With B1WC, we obtain for PuBr3-type neodymium bromide a computed band gap E$_g$ of 2.27 eV.
With HSE06 hybrid DFT, we obtain for monoclinic CaGe$_2$O$_5$ (+5.4% shear strain between [100] and [010]) a computed band gap E$_g$ of 4.61 eV.
With HSE06 hybrid DFT, we obtain for trigonal I3Ir (P-31m, #162) a computed band gap E$_g$ of 2.15 eV. In experiments on I3Ir (C2/m), the band gap is 1.49 eV (powder, 295 K, diffuse reflectance).
With BEEF-vdW, we obtain for C8 Co1 Fe1 La6 (P$\bar{1}$, #2) a computed band gap E$_g$ of 0.00 eV.
Calculations on Cu1 O3 Ru1 (R$\bar{3}$, #148) with HSE06 hybrid DFT (remark: doubtful: a missing or small moment may come from starting with too little spin, or none) yield a computed band gap E$_g$ of 0.00 eV.
Calculations on CSe$_2$ (carbon diselenide) (P4$_2$/mnm, #136) (at 3 GPa) with r2SCAN+D3(BJ) yield a computed band gap E$_g$ of 1.59 eV.
Calculations on In1 O8 P2 Sb1 (C2/m, #12) with HSE06 hybrid DFT (remark: doubtful: two programs disagree under PBEsol) yield a computed band gap E$_g$ of 3.47 eV.
With TM, we obtain for L21 Ni$_2$FeAl a computed band gap E$_g$ of 0.00 eV.
With BEEF-vdW, we obtain for Al1 As1 Ni1 Se1 (R3m, #160) (on the lattice of ZnAlAsSe) a computed band gap E$_g$ of 0.00 eV.
With r2SCAN+D3(BJ), we obtain for PdTa2Se6 (C2/m) a computed band gap E$_g$ of 0.00 eV. Experimentally, it has a band gap of 0 eV (a metal, no gap).
With DFT-LDA, we obtain for Hf2 Ir1 Ru1 (Fm$\bar{3}$m, #225) a computed band gap E$_g$ of 0.00 eV.
Calculations on Mg2AsBiO6 (R3) with HSE06 hybrid DFT yield a computed band gap E$_g$ of 3.87 eV.
With HISS, we obtain for C4H8N2S2 (C2/c) (at 4 GPa) a computed band gap E$_g$ of 5.26 eV.
Calculations on Ca1 Hf1 Nb2 O8 (I$\bar{4}$m2, #119) with HSE06 hybrid DFT yield a computed band gap E$_g$ of 5.02 eV.
With evGW@r2SCAN, we obtain for beta-indium monoselenide (+2% uniaxial strain along [0001], other dimensions held) a computed band gap E$_g$ of 1.69 eV. In experiments on InSe (P63/mmc), the band gap is 1.34 eV (as the energy of the lowest free exciton, at 17 K, by optical absorption, on a single crystal).
With HSE06 hybrid DFT, we obtain for Be1 Ge2 Mg1 P4 (I$\bar{4}$, #82) (on the lattice of MgBeSi2P4) a computed band gap E$_g$ of 1.84 eV.
Calculations on VNi5 (C2/m) with HSEsol yield a computed band gap E$_g$ of 0.00 eV.
Calculations on Ba5Pt2Sn (I4/mcm) with WC yield a computed band gap E$_g$ of 0.00 eV.
Calculations on B11 TiAu (P4/nmm) (+1% biaxial strain in the (001) plane) with DFT (PBEsol) yield a computed band gap E$_g$ of 0.00 eV.
With r2SCAN+rVV10, we obtain for Mo1 Nb1 S6 Ti1 (P3m1, #156) (+2% biaxial strain in the (0001) plane) a computed band gap E$_g$ of 0.00 eV.
With M06-HF, we obtain for Ga1 La1 Se1 Te1 (Pm, #6) a computed band gap E$_g$ of 5.12 eV.
With r2SCAN meta-GGA, we obtain for Ba1 Cu1 Sc1 Se3 (Cmcm, #63) (+3% uniaxial strain along [100], other dimensions held) a computed band gap E$_g$ of 0.99 eV.
Calculations on Co6 Ge4 Pt1 (P3m1, #156) with HSE12 yield a computed band gap E$_g$ of 0.00 eV.
Calculations on SrCl2 (P-3m1) with GW (G₀W₀@PBE) yield a computed band gap E$_g$ of 7.79 eV. Experiment gives SrCl2 (Fm-3m) a band gap of 7.5 eV (Cl K and L2).